DFT results

Formula & Symmetry & System & Functional & Remark & Result & measured \\
\hline
cobalt monogermanide & Pm-3m & - & DFT (PBE) & - & net magnetization 0.4 Bohr magnetons per atom & - \\
WMo2 & P-3m1 & - & EAM (force field) & without LO-TO splitting & highest-frequency Γ mode without LO–TO splitting 254 cm^-1 & - \\
CaGd4Pd2Zn & I4/mcm & - & PBE+U & - & maximum local spin moment 7.080 μB & - \\
WCrGe2Si2 & Amm2 & -1% (100) biaxial strain & MACE-MPA-0 (machine-learned potential) & - & energy relative to the unstrained structure 3.971 meV/atom; average in-plane stress (tensile positive) -4.784 GPa & - \\
stannic oxide & P4_2/nmc & - & optB88-vdW & - & atomic volume 12 Å^3/atom & SnO2 (P42/mnm): volume 11.91 Å³/atom (diffraction) \\
intermetallic LiCa2Tl & Fm-3m & - & PBE+D3(BJ) & - & B0 30 GPa & - \\
Mg3HgO4 (magnesium mercury oxide) & Cmmm & -0.75% (100) biaxial strain & DFT (PBE) & - & length of lattice vector a 6.404 Å; b-axis lattice constant 8.836 Å; c lattice constant 3.114 Å; density ρ 6.360 g/cm3; avg. NN distance rNN 2.151 Å; min. O–1NN distance 2.084 Å & - \\
anatase titania & - & +2% axial strain along [110] at fixed cross-section & HSEsol & - & calculated minimum vertical band gap 3.772 eV & unstrained TiO2 (anatase, I41/amd): smallest direct gap 3.5 eV \\